DFT results

With harmonic phonons (r2SCAN+U, with PBEsol+U's Born charges), we obtain for CrLi2O3 (C2/m) a lowest optical phonon at Γ (negative if imaginary) by r2SCAN+U of 116 cm⁻¹, a highest phonon at Γ without the LO shift by r2SCAN+U of 725 cm⁻¹, a lowest phonon among the waves that double the cell (negative if imaginary) by r2SCAN+U of 61 cm⁻¹, a most imaginary phonon (negative, or 0 if there is none) by r2SCAN+U of 0 cm⁻¹, a top of the phonon spectrum by r2SCAN+U of 746 cm⁻¹ and a mean phonon frequency by r2SCAN+U of 406 cm⁻¹. With r2SCAN+U, harmonic, we obtain for caesium tetramolybdate (P63) a lowest optical phonon at Γ (negative if imaginary) by r2SCAN+U of 20 cm⁻¹, a highest phonon at Γ without the LO shift by r2SCAN+U of 1022 cm⁻¹, a lowest phonon among the waves that double the cell (negative if imaginary) by r2SCAN+U of 14 cm⁻¹, a most imaginary phonon (negative, or 0 if there is none) by r2SCAN+U of 0 cm⁻¹, a top of the phonon spectrum by r2SCAN+U of 1022 cm⁻¹ and a mean phonon frequency by r2SCAN+U of 365 cm⁻¹. With r2SCAN+U, harmonic, we obtain for VBO4 (P3121) (element: V) a lowest optical phonon at Γ (negative if imaginary) by r2SCAN+U of 54 cm⁻¹, a highest phonon at Γ without the LO shift by r2SCAN+U of 1116 cm⁻¹, a lowest phonon among the waves that double the cell (negative if imaginary) by r2SCAN+U of 46 cm⁻¹, a most imaginary phonon (negative, or 0 if there is none) by r2SCAN+U of 0 cm⁻¹, a top of the phonon spectrum by r2SCAN+U of 1131 cm⁻¹ and a mean phonon frequency by r2SCAN+U of 532 cm⁻¹. With r2SCAN+U, harmonic, we obtain for Ta7Cu6LuO22 (C2) a lowest optical phonon at Γ (negative if imaginary) by r2SCAN+U of 48 cm⁻¹, a highest phonon at Γ without the LO shift by r2SCAN+U of 875 cm⁻¹, a lowest phonon among the waves that double the cell (negative if imaginary) by r2SCAN+U of 32 cm⁻¹, a most imaginary phonon (negative, or 0 if there is none) by r2SCAN+U of 0 cm⁻¹, a top of the phonon spectrum by r2SCAN+U of 887 cm⁻¹ and a mean phonon frequency by r2SCAN+U of 340 cm⁻¹. Calculations on Na3CaFe2P3O12 (C2/c) with harmonic phonons (r2SCAN+U, with PBEsol+U's Born charges) yield a lowest optical phonon at Γ (negative if imaginary) by r2SCAN+U of 69 cm⁻¹, a highest phonon at Γ without the LO shift by r2SCAN+U of 1144 cm⁻¹, a lowest phonon among the waves that double the cell (negative if imaginary) by r2SCAN+U of 42 cm⁻¹, a most imaginary phonon (negative, or 0 if there is none) by r2SCAN+U of 0 cm⁻¹, a top of the phonon spectrum by r2SCAN+U of 1185 cm⁻¹ and a mean phonon frequency by r2SCAN+U of 420 cm⁻¹. Experiment gives CuO (monoclinic tenorite, C2/c) a highest zone-centre phonon of 633.5 cm⁻¹ (powder, in situ Raman). Calculations on copper(II) oxide (Pbam) with harmonic phonons (r2SCAN+U, with PBEsol+U's Born charges) yield a lowest optical phonon at Γ (negative if imaginary) by r2SCAN+U of -4 cm⁻¹, a highest phonon at Γ without the LO shift by r2SCAN+U of 656 cm⁻¹, a lowest phonon among the waves that double the cell (negative if imaginary) by r2SCAN+U of -3 cm⁻¹ and a top of the phonon spectrum by r2SCAN+U of 660 cm⁻¹. Calculations on KVO3 (Pbcm) with r2SCAN+U, harmonic yield a lowest optical phonon at Γ (negative if imaginary) by r2SCAN+U of 42 cm⁻¹, a highest phonon at Γ without the LO shift by r2SCAN+U of 1001 cm⁻¹, a lowest phonon among the waves that double the cell (negative if imaginary) by r2SCAN+U of 23 cm⁻¹, a most imaginary phonon (negative, or 0 if there is none) by r2SCAN+U of 0 cm⁻¹, a top of the phonon spectrum by r2SCAN+U of 1019 cm⁻¹ and a mean phonon frequency by r2SCAN+U of 354 cm⁻¹. Calculations on CoBe2CuO4 (P-3m1) with r2SCAN+U, harmonic yield a lowest optical phonon at Γ (negative if imaginary) by r2SCAN+U of 112 cm⁻¹, a highest phonon at Γ without the LO shift by r2SCAN+U of 980 cm⁻¹, a lowest phonon among the waves that double the cell (negative if imaginary) by r2SCAN+U of 50 cm⁻¹, a most imaginary phonon (negative, or 0 if there is none) by r2SCAN+U of 0 cm⁻¹, a top of the phonon spectrum by r2SCAN+U of 984 cm⁻¹ and a mean phonon frequency by r2SCAN+U of 510 cm⁻¹. With r2SCAN+U, harmonic, we obtain for MnCd3O4 (I4/mmm) (element: O) a lowest optical phonon at Γ (negative if imaginary) by r2SCAN+U of 104 cm⁻¹, a highest phonon at Γ without the LO shift by r2SCAN+U of 413 cm⁻¹, a lowest phonon among the waves that double the cell (negative if imaginary) by r2SCAN+U of 76 cm⁻¹, a most imaginary phonon (negative, or 0 if there is none) by r2SCAN+U of 0 cm⁻¹, a top of the phonon spectrum by r2SCAN+U of 488 cm⁻¹ and a mean phonon frequency by r2SCAN+U of 232 cm⁻¹. Calculations on AlV3O9 (C2/c) (element: V) with r2SCAN+U, harmonic yield a lowest optical phonon at Γ (negative if imaginary) by r2SCAN+U of 43 cm⁻¹, a highest phonon at Γ without the LO shift by r2SCAN+U of 1053 cm⁻¹, a lowest phonon among the waves that double the cell (negative if imaginary) by r2SCAN+U of 26 cm⁻¹ and a top of the phonon spectrum by r2SCAN+U of 1067 cm⁻¹.